Simulation summary

Task: estimate the GGA-PBEsol result for BN in F-43m (+0.5% biaxial strain in the (001) plane).
Answer: volume 6 Å³/atom
Measurements on unstrained BN (F-43m) find a volume of 5.91 Å³/atom (diffraction).

Q: What does GGA-PBEsol give for B3AlN4 in P3m1?
A: The volume is 7 Å³/atom.